Simulation summary

When a sheet of BiSbS3 [Cm] (2 monolayers) is calculated with HSE06@PBE, the calculated smallest valence-to-conduction band gap at the same k-point is 1.522 eV.

We ran DFT-PBE on a (100)-oriented surface of ordered Sn0.5Ge0.5O2 [Cmmm] (6.5 Å thick) and found that its ionization potential is 8.14 eV.

When ReO3-type MoO3 [Pm-3m] is calculated with DFT-r2SCAN, the atomic volume is 13.6 Å3/atom. Measurements on MoO3 (Pnma) find a volume of 12.69 Å³/atom (diffraction).

We ran HSE06@PBE on the (100) surface of HfZrO4 [Pmmn] (3.6 Å film) and found that its CBM depth below vacuum is 1.76 eV.

We ran DFT (LDA) on a sheet of Y2GeI2 [R-3m] (3 monolayers) and found that its CBM depth below vacuum is 4.67 eV.

We ran r2SCAN+rVV10 on the Hf_i (q = 0) defect in t-HfO2 (24-atom supercell, Hf-rich conditions) (remark: doubtful: it includes the strain energy of another functional's geometry) and found that its formation energy is 4.74 eV.

When a (010)-oriented surface of Ni2CoFe5 [Cmm2] (9.6 Å thick) is calculated with DFT-PBEsol, the specific surface energy is 2.68 J/m2.

We ran optB88-vdW on AsP2N5 [Cm] (remark: doubtful: it includes the strain energy of another functional's geometry) and found that its mixing enthalpy with respect to Imm2 P3N5 and Imm2 As3N5 is 7.921 meV/atom.

We ran DFT-r2SCAN on the Zr_Ti defect (site 2 of 3) in Al8WTi3 [Amm2] (sublattice concentration 1/9) and found that its N(E) within ~0.4 eV of EF is 0.464 states/eV per atom.

When a (11-20)-oriented surface of GaAuMg2Li4 [R3m] (4.6 Å thick) is calculated with SevenNet-l3i5 (machine-learned potential), the specific surface energy is 0.47 J/m2.

When a (100)-oriented surface of GaCoAgO3 [Pmn21] (6.0 Å thick) is calculated with DFT-PBE, the spin polarization around the Fermi energy is -82.89 % and the maximum site-projected spin moment is 2.351 μB.

We ran DFT-PBEsol on a (10-10)-oriented surface of delafossite ScCuO2 [R-3m] (5.5 Å thick) and found that its CBM depth below vacuum is 4.46 eV.